Calculated properties

Within DFT-HSE06, a S-for-Br substitution (site 1 of 2) in rhombohedral Br₆CsIn₂Y (space group R3) (1-in-18 replacement) is found to have a computed width of the largest electronic gap close to EF of 1.878 eV, a computed HOMO-LUMO energy gap ΔEHL of 0.794 eV, a total spin moment per cell of 1 μ_B and a maximum local spin moment of 0.251 μ_B.

An I-for-S substitution (site 2 of 2) in a sheet of MoS₄Te₄W₃ (1-in-12 replacement) was studied in DFT-HSE06, where its computed width of the largest electronic gap close to EF equals 0.960 eV, its computed HOMO-LUMO energy gap ΔEHL equals 0.306 eV, its total spin moment per cell equals 1 μ_B and its maximum local spin moment equals 0.406 μ_B.

Within DFT-HSE06, Co substituting for Sn in Ruddlesden-Popper Ba2SnO4 (space group I4/mmm) (1 in 5) (remark: doubtful) is found to have a computed width of the largest electronic gap close to EF of 1.854 eV.

monoclinic Ca₂MoO₅ (space group C2) was studied in DFT-HSE06, where its computed width of the largest electronic gap close to EF equals 4.550 eV and its computed HOMO-LUMO energy gap ΔEHL equals 4.550 eV.

Within r2SCAN0, rhombohedral B₂Ba₂O₆Sr (space group R3̄m) is found to have a computed width of the largest electronic gap close to EF of 6.194 eV and a computed HOMO-LUMO energy gap ΔEHL of 6.194 eV.

Within DFT-HSE06, MgGa2SnO6 (space group P-3m1) is found to have a computed width of the largest electronic gap close to EF of 1.979 eV and a computed HOMO-LUMO energy gap ΔEHL of 1.979 eV.

An I-for-S substitution (site 3 of 4) in monoclinic NbRbS₃ (space group Cm) (1-in-18 replacement) was studied in DFT (LDA), where its computed width of the largest electronic gap close to EF equals 0.558 eV and its computed HOMO-LUMO energy gap ΔEHL equals 0.000 eV.

palmierite-type Ba₃Nb₂O₈ was studied in HSE12, where its computed width of the largest electronic gap close to EF equals 6.624 eV and its computed HOMO-LUMO energy gap ΔEHL equals 6.624 eV.

cubic CaPd₃S₄ (space group Pm3̄n) was studied in CAM-B3LYP (remark: doubtful), where its computed width of the largest electronic gap close to EF equals 2.156 eV and its computed HOMO-LUMO energy gap ΔEHL equals 2.156 eV.

orthorhombic Ag₃PSe₄ (space group Pmn2₁) was studied in DSH, where its computed width of the largest electronic gap close to EF equals 1.676 eV and its computed HOMO-LUMO energy gap ΔEHL equals 1.676 eV.

A Zn-for-Sn substitution (site 1 of 2) in orthorhombic Au₄Hf₂Sn₄Zr (space group Fmm2) (1-in-12 replacement) was studied in DFT-HSE06, where its computed width of the largest electronic gap close to EF equals 0.202 eV.

Within RS-DDH, neutral Y on the In site in tetragonal InN₆Sc₂Y₃ (space group P4mm) (48-atom simulation cell) is found to have a computed width of the largest electronic gap close to EF of 1.056 eV and a computed HOMO-LUMO energy gap ΔEHL of 1.056 eV.

Within optB88-vdW, monoclinic Cd₄S₆SeZn₃ (space group C2) (two dopants in close proximity) is found to have a computed width of the largest electronic gap close to EF of 1.092 eV and a computed HOMO-LUMO energy gap ΔEHL of 1.092 eV.

Measurements on undoped LaGaO3 (orthorhombic perovskite, Pnma) find a band gap of 4.4 eV. Within DFT-HSE06, Y substituting for La in rhombohedral LaGaO3 (space group R-3c) (1 in 6) is found to have a computed width of the largest electronic gap close to EF of 5.568 eV and a computed HOMO-LUMO energy gap ΔEHL of 5.568 eV.

A P-for-Se substitution in orthorhombic Ag₂S₂SeTe (space group Cmc2₁) (1-in-4 replacement) was studied in mTASK, where its computed width of the largest electronic gap close to EF equals 1.275 eV and its computed HOMO-LUMO energy gap ΔEHL equals 0.000 eV.

Within DFT-HSE06, a H-for-O substitution (next to 1 Ti) in orthorhombic Ba₃O₉Ti₂Zr (space group Amm2) (1-in-18 replacement) is found to have a computed width of the largest electronic gap close to EF of 3.243 eV and a computed HOMO-LUMO energy gap ΔEHL of 0.000 eV.

A Hf-for-Nb substitution in tetragonal Co₂GaNb₂Sb (space group I4̄2d) (1-in-8 replacement) was studied in DFT-HSE06, where its computed width of the largest electronic gap close to EF equals 1.174 eV and its computed HOMO-LUMO energy gap ΔEHL equals 0.000 eV.

A neutral O vacancy (next to 1 Te) in SrTeO4 (space group C2/c) (24-atom cell) was studied in DFT-HSE06 (remark: doubtful: two programs disagree under PBEsol), where its computed width of the largest electronic gap close to EF equals 3.634 eV.

Within MGGAC, neutral As on the In site (site 1 of 3) in tetragonal Al₂As₇In₅ (space group I4̄m2) (28-atom simulation cell) is found to have a computed width of the largest electronic gap close to EF of 0.408 eV and a computed HOMO-LUMO energy gap ΔEHL of 0.408 eV.

Measurements on GeMgN2 (Pna21) find a band gap of 4.28 eV (film, optical transmittance). Within DFT-HSE06, a Pd-for-Ge substitution in orthorhombic GeMgN₂ (1-in-8 replacement) (remark: doubtful) is found to have a computed width of the largest electronic gap close to EF of 1.465 eV.

La3AlO6 (space group Cmc21) was studied in r2SCAN+rVV10, where its computed width of the largest electronic gap close to EF equals 4.683 eV and its computed HOMO-LUMO energy gap ΔEHL equals 4.683 eV.

Within r2SCAN+D4, an As-for-S substitution (site 2 of 3) in trigonal ordered CdS₀.₅Te₀.₅ (space group P3m1) (1-in-9 replacement) is found to have a computed width of the largest electronic gap close to EF of 0.776 eV and a computed HOMO-LUMO energy gap ΔEHL of 0.000 eV.

Within DFT-HSE06, triclinic Ge₂Si₃Sn₂ (space group P1) is found to have a computed width of the largest electronic gap close to EF of 0.619 eV and a computed HOMO-LUMO energy gap ΔEHL of 0.619 eV.

A Zr-for-Ti substitution in orthorhombic Co₂O₄Ti (space group Imma) (1-in-4 replacement) was studied in DFT-HSE06 (remark: not the ground state), where its computed width of the largest electronic gap close to EF equals 2.510 eV, its computed HOMO-LUMO energy gap ΔEHL equals 2.510 eV, its total spin moment per cell equals 24 μ_B and its maximum local spin moment equals 2.678 μ_B.

Within DFT (LDA), rhombohedral AlLiO₆Pb₂ (space group R3) is found to have a computed width of the largest electronic gap close to EF of 0.922 eV and a computed HOMO-LUMO energy gap ΔEHL of 0.922 eV.

A Se-for-O substitution (site 2 of 2) in β-BeH₂O₂ (1-in-16 replacement) was studied in HISS (remark: doubtful: the cell isn't fully relaxed), where its computed width of the largest electronic gap close to EF equals 5.740 eV and its computed HOMO-LUMO energy gap ΔEHL equals 5.740 eV.

Within HSE06+D3(BJ), Hf2Zr2S3Se5 (space group P1) is found to have a computed width of the largest electronic gap close to EF of 0.984 eV and a computed HOMO-LUMO energy gap ΔEHL of 0.984 eV.

Within DFT-HSE06, a neutral F monovacancy in trigonal Cs₃FH₂ (space group P3̄m1) (24-atom simulation cell) is found to have a computed width of the largest electronic gap close to EF of 2.481 eV, a computed HOMO-LUMO energy gap ΔEHL of 0.653 eV, a total spin moment per cell of 1 μ_B and a maximum local spin moment of 0.018 μ_B.

Neutral Al on the Lu site in rhombohedral AlLu₃O₆ (space group R3̄) (40-atom simulation cell) was studied in DSH, where its computed width of the largest electronic gap close to EF equals 7.365 eV and its computed HOMO-LUMO energy gap ΔEHL equals 7.365 eV.

As measured, AlSb (F-43m) has a band gap of 1.58 eV (zincblende, 300 K). zinc-blende AlSb was studied in TM, where its computed width of the largest electronic gap close to EF equals 1.186 eV and its computed HOMO-LUMO energy gap ΔEHL equals 1.186 eV.

Within evGW@r2SCAN, monoclinic Cd₃SSe₃Zn (space group Pm) is found to have a computed width of the largest electronic gap close to EF of 1.579 eV and a computed HOMO-LUMO energy gap ΔEHL of 1.579 eV.

monoclinic Al₅GaIn₂N₈ (space group Cm) was studied in B3LYP, where its computed width of the largest electronic gap close to EF equals 3.621 eV and its computed HOMO-LUMO energy gap ΔEHL equals 3.621 eV.